Simulation summary

LaPt<sub>3</sub>S<sub>4</sub> (lanthanum platinum sulfide) (space group Pmmm) by r2SCAN+rVV10 => mean atomic volume 19.2 Å3/atom
WMoO6 (space group Pmn21) by r2SCAN+rVV10 => mean atomic volume 12.3 Å3/atom
ZrMo2O8 (space group Pmn21) by r²SCAN => mean atomic volume 18.1 Å3/atom [measured: volume 17.87 Å³/atom (diffraction)]
Na<sub>3</sub>ScBr<sub>6</sub> (sodium scandium bromide) (space group R-3) by r2SCAN+rVV10 => mean atomic volume 28.5 Å3/atom [measured: Na3ScBr6 (P-31c): volume 29.78 Å³/atom (diffraction)]
K<sub>2</sub>ZnF<sub>4</sub> (potassium zinc fluoride) (space group Pbam) by r²SCAN => mean atomic volume 15.5 Å3/atom [measured: K2ZnF4 (I4/mmm): volume 15.42 Å³/atom (diffraction)]
Cd<sub>3</sub>Zn<sub>2</sub>Cl<sub>10</sub> (cadmium zinc chloride) (space group R-3m) by r²SCAN => mean atomic volume 30.2 Å3/atom
LuHfF<sub>7</sub> (lutetium hafnium fluoride) (space group P2<sub>1</sub>) by r²SCAN => mean atomic volume 14.9 Å3/atom
Nb<sub>4</sub>NiP (niobium nickel phosphide) (space group P4/mcc) by r²SCAN => mean atomic volume 15.6 Å3/atom